## Ga3PAs2 in P3m1, on the lattice of Al3PAs2
MACE-MPA-0 (machine-learned potential) results
bulk modulus: 76 GPa

## AlGaN2 in P3m1, -1% uniaxial strain along [1-100]
PBE results
mean transverse strain: 0.239 %

## cubic Ti₂Ni in No. 227, at 6 GPa
PBE results
remark: doubtful: the average over energy may be far from the value at the Fermi level itself, and can even change the other way
density of states within about 0.4 eV of the Fermi level: 1.426 states/eV per atom

## InN (indium(III) nitride)
HSE06 results
calculated band gap: 0.61 eV
experimental value: band gap 0.69 eV (wurtzite, 0 K)

## MnFeBr₄, isolated sheet, +4% uniaxial strain in its plane, at right angles to a shortest lattice vector, other dimensions held
r2SCAN results
largest spin moment on one atom: 4.481 μB

## tetrataenite (NiFe)
PET-OMat-S (machine-learned potential) results
volume: 11.2 Å³ per atom
experimental value: volume 11.49 Å³/atom (diffraction)

## orthorhombic CaIn₂Se₄ in No. 39
HSE06@PBE results
calculated smallest direct gap: 2.267 eV

## rhombohedral Cs₄HfSnCl₁₂ in No. 166, +3% biaxial strain in the (10-10) plane
PET-OMat-S (machine-learned potential) results
energy relative to the unstrained cell: 2.794 meV/atom
mean in-plane stress, positive in tension: 0.409 GPa

## hexagonal RbAu₅ in No. 191
PBE results
volume: 22.7 Å³ per atom
experimental value: volume 21.29 Å³/atom (diffraction)

## tetragonal PbTiO₂S in No. 99, at 5 GPa
PW91 results
remark: doubtful
mean electron effective mass: 0.84 electron masses

## tetragonal BaPbGe₂O₆ in No. 123
PBEsol results
remark: without LO-TO splitting
highest zone-center phonon frequency: 616 cm⁻¹

## orthorhombic BaGdSi₄ in No. 71, +2% biaxial strain in the (010) plane, other dimensions held
PBEsol results
net magnetic moment: 1.14 μB per atom

## rhombohedral NaAgClBr in No. 160, +2% biaxial strain in the (0001) plane
PBE+D3 results
lowest optical phonon at the zone centre (negative if imaginary): 64.40 cm⁻¹

## CuCoPtNi in Pmmm
PBEsol results
volume: 11.9 Å³ per atom

## trigonal CaCd₂As₂ in No. 164, -1.5% biaxial strain in the (0001) plane, other dimensions held
PBEsol+D3 results
mean electron effective mass: 0.06 electron masses

## tetragonal Zr₂Ni in No. 140
PET-OMat-S (machine-learned potential) results
formation energy: -0.33 eV per atom
experimental value: formation enthalpy -112 kJ/mol (powder, calorimetry)

## BaCdPF in P4/nmm
LDA results
remark: without LO-TO splitting
highest zone-center phonon frequency: 300 cm⁻¹

## AlNbSe2Te2, sheet
PBEsol results
density of states within about 0.2 eV of the Fermi level: 0.329 states/eV per atom

## Sr3In3Si2TaO14 in P321
r2SCAN results
remark: doubtful: the cell is unstable against strain in DFT
elastic constant C44: 13.41 GPa
Poisson's ratio (Hill average): 0.419
longitudinal speed of sound in a polycrystal: 4.706 km/s
transverse speed of sound in a polycrystal: 1.761 km/s
elastic Debye temperature: 244.2 K

## stannite Cu₂HgSnSe₄ in No. 121
PBEsol results
volume: 24.2 Å³ per atom
experimental value: volume 24.25 Å³/atom (diffraction)

## zinc-blende CdS in F-43m
GW (G0W0 from PBE) results
calculated smallest direct gap: 2.023 eV
experimental value: band gap 2.42 eV (sphalerite, 298 K)

## monoclinic CrPtTe₄ in No. 10, at 4 GPa
LDA results
density of states within about 0.2 eV of the Fermi level: 0.383 states/eV per atom
spin polarisation near the Fermi level: 16.71 %
largest spin moment on one atom: 2.663 μB

## monoclinic Y₃Sc₂InN₆ in No. 10, +0.75% uniaxial strain along [100]
HSEsol results
calculated band gap: 1.53 eV

## monoclinic Ni₃Cu₃InBi in No. 6
SevenNet-l3i5 (machine-learned potential) results
remark: doubtful: it relaxed to a cell whose proportions differ from the given one's by over 8%
shear modulus (Hill average): 24.65 GPa
Young's modulus (Hill average): 68.79 GPa

## HfNbN2 in Pmmn
r2SCAN results
remark: doubtful: it includes the strain energy of another functional's geometry
formation energy: -1.65 eV per atom

## rhombohedral Lu₂GaAlO₆ in No. 146
PBE results
calculated smallest direct gap: 4.039 eV

## zinc-blende InSb in F-43m
PBEsol results
bulk modulus: 43 GPa
experimental value: bulk modulus 47 GPa (zincblende)

## orthorhombic RbAuSe in No. 63
PBEsol results
remark: doubtful: it includes the strain energy of another functional's geometry
formation energy: -0.66 eV per atom

## scheelite zirconium germanate, +0.75% uniaxial strain along [001]
PBEsol results
remark: doubtful
hole mass (harmonic mean over directions): 1.450 m_e

## trigonal ordered Sn₃.₅Ge₁.₅C in No. 156
TPSS results
density of states within about 0.4 eV of the Fermi level: 0.280 states/eV per atom

## orthorhombic TiMoSi₄ in No. 38, -1.6% uniaxial strain along [100]
PET-OMAD-S (machine-learned potential) results
volume: 13.8 Å³ per atom

## orthorhombic Ca₃PSb in No. 25
PET-MAD-S 1.6 (machine-learned potential) results
volume: 34.5 Å³ per atom